In the lab, Li2MnO3 (C2/m) shows a volume of 8.24 Å³/atom (diffraction). Within MACE-MPA-0+D3(BJ) (machine-learned potential), layered Li2MnO3 [C2/m, no. 12] is found to have a volume of 8.4 Å³/atom.
Within PET-OMat-S (machine-learned potential), La2S2Te [I4/mmm] is found to have a volume of 30.7 Å³/atom.
In experiments on Mo (Im-3m), the volume is 15.57 Å³/atom (diffraction). Within MACE-MPA-0 (machine-learned potential), Mo [Fm-3m] is found to have a volume of 16.3 Å³/atom.
Within GFN1-xTB (tight binding), Ti4CN3 [Cmmm, no. 65] is found to have a volume of 9.4 Å³/atom.
ordered Sn0.3Si0.7 [R3m, no. 160] ((0001) in-plane biaxial strain of -0.8%) was studied in r2SCAN+rVV10, where its volume equals 23.8 Å³/atom.
HfFe2 [Fd-3m, no. 227] was studied in r²SCAN, where its volume equals 14.4 Å³/atom.
Sr3Zr2SnO9 [P4/mmm, no. 123] (pressurized to 3 GPa) was studied in LDA, where its volume equals 13.3 Å³/atom.
ordered GeSe0.4Te0.6 [R-3m, no. 166] (pressurized to 1 GPa) was studied in r²SCAN, where its volume equals 24.4 Å³/atom.
SrIBr [P4/nmm, no. 129] (pressurized to 1.5 GPa) was studied in LAK, where its volume equals 37.5 Å³/atom.
Within PBEsol+U, Sr2TiMnO6 [Fm-3m, no. 225] (remark: not the ground state) is found to have a volume of 11.4 Å³/atom.
When unstrained InP (F-43m) is measured, the volume is 25.27 Å³/atom (diffraction). Within PBE, wurtzite InP (uniaxially strained by -0.8% along [1-100]) is found to have a volume of 26.5 Å³/atom.
Within PBE, W3NbO8 [P2/m, no. 10] is found to have a volume of 11.4 Å³/atom.
KFeSnO4 [Pnma, no. 62] was studied in PBE+U, where its volume equals 20.5 Å³/atom.
ordered Cd0.5Zn0.5Se [R3m, no. 160] was studied in PBEsol, where its volume equals 25.1 Å³/atom.
Within PBE, TiNb [R-3m, no. 166] is found to have a volume of 18.0 Å³/atom.
TaV2MoSi4 [Pmmm] (at 4 GPa) was studied in PBEsol, where its volume equals 13.5 Å³/atom.
YSc3AlN5 [R3m, no. 160] was studied in r²SCAN, where its volume equals 11.4 Å³/atom.
ordered Si0.5Ge0.5 [I-4m2, no. 119] was studied in PBEsol, where its volume equals 17.3 Å³/atom.
RuCoNiAl6 [P3m1] was studied in PBE, where its volume equals 15.8 Å³/atom.
Experimentally, Hf2Au (I4/mmm) has a volume of 20.19 Å³/atom (diffraction). Within PBEsol, Hf2Au [I4/mmm, no. 139] is found to have a volume of 19.9 Å³/atom.
ordered Ge0.5Sn0.5O [Cmc21, no. 36] was studied in rVV10, where its volume equals 17.1 Å³/atom.
CoRh [P4/mmm, no. 123] (pressurized to 12 GPa) was studied in CHGNet 0.3.0 (machine-learned potential), where its volume equals 12.0 Å³/atom.
Ge2SbGaTe5 [P3m1, no. 156] ((0001) in-plane biaxial strain of -2.4%) was studied in rev-vdW-DF2, where its volume equals 27.7 Å³/atom.
ordered Sc0.25Ga0.25Al0.5N [Pm, no. 6] ((001) in-plane biaxial strain of -1.6%) was studied in PET-MAD-S 1.6 (machine-learned potential), where its volume equals 11.4 Å³/atom.
Cs3Bi [Fm-3m, no. 225] was studied in PBE+D3(BJ), where its volume equals 49.7 Å³/atom.
CsInTe3 [P21/c] was studied in PBEsol, where its volume equals 40.6 Å³/atom.
Within PBE, Fe2Co2Ni [R3m] (-1.5% biaxial strain in the (0001) plane) is found to have a volume of 11.0 Å³/atom.
In experiments on BaTiO3 (P4mm), the volume is 12.85 Å³/atom (diffraction). Within r²SCAN, tetragonal BaTiO3 is found to have a volume of 13.0 Å³/atom.
Within PBEsol, Na6LiAgS4 [C2/m, no. 12] is found to have a volume of 22.8 Å³/atom.
Within PBEsol, ordered Hf0.25Ti0.75Si0.5Ge0.5 [Pm, no. 6] (uniaxially strained by +1% along [100]) is found to have a volume of 15.8 Å³/atom.
Within PET-OMAD-S (machine-learned potential), SnPbSi [Cm, no. 8] is found to have a volume of 31.1 Å³/atom.
In2Ga3Sb3N8 [Pm, no. 6] was studied in r²SCAN, where its volume equals 15.0 Å³/atom.